When ordered SnSe0.25S0.75 (#6) is calculated with rev-vdW-DF2, the volume is 25.3 Å³ per atom. We ran DFT-PBE on CuAl2SiO6 (P-6m2) (at 3 GPa) and found that its volume is 10.3 Å³ per atom. We ran SevenNet-0 (machine-learned potential) on monoclinic ZrO2 (P21/c) and found that its energy relative to the fluorite structure is -66.20 meV/atom. We ran PET-OMat-S+D3(BJ) (machine-learned potential) on Rb2Ni3S4 (Fmmm) (-1.5% uniaxial strain along [010]) and found that its energy relative to the unstrained cell is 0.796 meV/atom and its uniaxial stress, positive in tension is -0.823 GPa. We ran MACE-MPA-0 (machine-learned potential) on GeSi2N4 (#6) (+0.75% biaxial strain in the (100) plane) and found that its energy relative to the unstrained cell is 1.533 meV/atom and its mean in-plane stress, positive in tension is 2.901 GPa. When SnZrO3 (Pm-3m) (on the lattice of PbZrO3) is calculated with DFT (LDA), the mean electron effective mass is 0.24 electron masses. When BaEuZr2O6 (#123) is calculated with PBE+U, the volume is 14.8 Å³ per atom. When LuScB2S6 (#148) is calculated with WC, the hole mass (harmonic mean over directions) is 0.584 m_e. When a sheet of SnHgTeSe (+0.75% uniaxial strain in its plane, at right angles to a shortest lattice vector) is calculated with DFT-PBE (remark: doubtful: the k-mesh, or the interpolation on it, may be too coarse), the density of states within about 0.2 eV of the Fermi level is 0.369 states/eV per atom. We ran DFT-PBEsol on ordered Sn0.5Si0.5C (#156) (P3m1 order with 38% unlike pairs) and found that its hole mass (harmonic mean over directions) is 0.500 m_e and its energy relative to the P3m1 order with 25% unlike pairs is -8.065 meV/atom. When LiGaSe2 (#160) (+1.2% shear strain between [1-100] and [0001]) is calculated with DFT-PBE, the energy relative to the unstrained cell is 0.115 meV/atom and the shear stress is 0.119 GPa. When Ta2CS (#38) (+2.4% biaxial strain in the (001) plane) is calculated with DFT-PBEsol, the energy relative to the unstrained cell is 10.20 meV/atom and the mean in-plane stress, positive in tension is 4.867 GPa. We ran DFT-r2SCAN on GeSi3 (Pmc21) and found that its volume is 20.7 Å³ per atom. Experimentally, PtBi (P63/mmc) at ambient pressure has a volume of 22.13 Å³/atom (diffraction). We ran DFT-PBEsol on NiAs-type PtBi (#194) (at 3 GPa) and found that its volume is 22.1 Å³ per atom. When SnGe4SeTe4 (Cm) is calculated with r2SCAN+rVV10 (remark: doubtful), the mean electron effective mass is 0.22 electron masses. We ran GFN1-xTB (tight binding) on Ga4AlAs5 (Imm2) (-2.25% uniaxial strain along [100]) and found that its volume is 23.3 Å³ per atom.